Calculated properties

HSE06 gives Ni<sub>7</sub>GaAs<sub>2</sub> (space group I4/mmm, tetragonal) (+2% (001) biaxial strain) a calculated VBM–CBM gap of 0.00 eV.
r2SCAN0 predicts that MgSc2SnO6 (space group P-6m2) has a calculated VBM–CBM gap of 3.56 eV.
HISS gives Hf3Ga2 (space group P4/mbm) (+3% biaxial strain in the (001) plane, other dimensions held) a calculated VBM–CBM gap of 0.00 eV.
r2SCAN0 predicts that Sn4SeS3 (space group Pm) has a calculated VBM–CBM gap of 1.36 eV. Experimentally, SnS0.75Se0.25 (alloy, orthorhombic, Pnma) has a smallest direct gap of 1.2 eV (film, UV-Vis transmission).